## CdSc2O (R3m)
GGA-PBEsol results
resistivity ρ at 300 K: 50.7 micro-ohm cm

## TiWGe4 (F222)
r2SCAN meta-GGA results
resistivity ρ at 300 K: 62.1 micro-ohm cm

## HfGe₂ (Fddd, no. 70)
GGA-PBEsol results
resistivity ρ at 300 K: 13.5 micro-ohm cm
lab value: HfGe2 (Cmcm): resistivity = 170 μΩ cm (polycrystal, 293 K, four-probe)

## TaZrMo₂P₄ (Pmm2, no. 25), at the lattice parameters of TaNbMo₂P₄
GGA-PBEsol results
resistivity ρ at 300 K: 28.2 micro-ohm cm

## bcc W, +0.5% [111] uniaxial strain
r2SCAN meta-GGA results
resistivity ρ at 300 K: 5.0 micro-ohm cm
lab value: unstrained W (body-centered cubic, Im-3m): resistivity = 5.5 μΩ cm

## W₃Mo (Pm3̄n, no. 223)
GGA-PBEsol results
resistivity ρ at 300 K: 14.5 micro-ohm cm

## AuB₃ (P6̄m2, no. 187), at the lattice parameters of IrB₃
r2SCAN meta-GGA results
resistivity ρ at 300 K: 9.2 micro-ohm cm

## Ti₃Mo₃RhCu (R3, no. 146)
GGA-PBEsol results
resistivity ρ at 300 K: 103.8 micro-ohm cm

## VMo₂ (Cmcm, no. 63)
r2SCAN meta-GGA results
resistivity ρ at 300 K: 5.6 micro-ohm cm

## ZrTiGe (I4/mmm, no. 139)
r2SCAN meta-GGA results
resistivity ρ at 300 K: 43.5 micro-ohm cm

## CaLaN₄ (C2, no. 5), at the lattice parameters of SrLaN₄
GGA-PBEsol results
resistivity ρ at 300 K: 27.3 micro-ohm cm

## fcc Pd
r2SCAN meta-GGA results
resistivity ρ at 300 K: 9.5 micro-ohm cm
lab value: resistivity = 10.8 μΩ cm (293 K)

## Ti₃ZnN (P6₃/mmc, no. 194)
GGA-PBEsol results
resistivity ρ at 300 K: 21.9 micro-ohm cm

## Ba₂ZrNbO₆ (Fm3̄m, no. 225), under 2 GPa pressure
r2SCAN meta-GGA results
resistivity ρ at 300 K: 15.8 micro-ohm cm

## YAlGa (P6̄m2, no. 187), at the lattice parameters of YAlSi
r2SCAN meta-GGA results
resistivity ρ at 300 K: 18.4 micro-ohm cm

## BaLu₂As₂ (I4/mmm, no. 139), at the lattice parameters of BaSc₂As₂
GGA-PBEsol results
resistivity ρ at 300 K: 60.4 micro-ohm cm

## Nb4C3 (I4/mmm), on the lattice of W4C3
GGA-PBEsol results
resistivity ρ at 300 K: 31.2 micro-ohm cm

## MgScAu2 (Fm-3m)
r2SCAN meta-GGA results
remark: doubtful: two programs disagree under PBEsol
resistivity ρ at 300 K: 12.7 micro-ohm cm

## Zr₆AuAg (Pm3̄, no. 200)
GGA-PBEsol results
resistivity ρ at 300 K: 55.3 micro-ohm cm

## RuCu (I41/amd)
r2SCAN meta-GGA results
resistivity ρ at 300 K: 26.1 micro-ohm cm

## BaPtSnGe2 (I4mm)
GGA-PBEsol results
resistivity ρ at 300 K: 17.7 micro-ohm cm

## LuRu₂Ga₂B (P4/mmm, no. 123)
r2SCAN meta-GGA results
resistivity ρ at 300 K: 28.8 micro-ohm cm

## Hf₄AuC₂P (P6̄m2, no. 187)
GGA-PBEsol results
resistivity ρ at 300 K: 33.3 micro-ohm cm

## Hf4AuGeN2 (P-6m2)
r2SCAN meta-GGA results
resistivity ρ at 300 K: 42.5 micro-ohm cm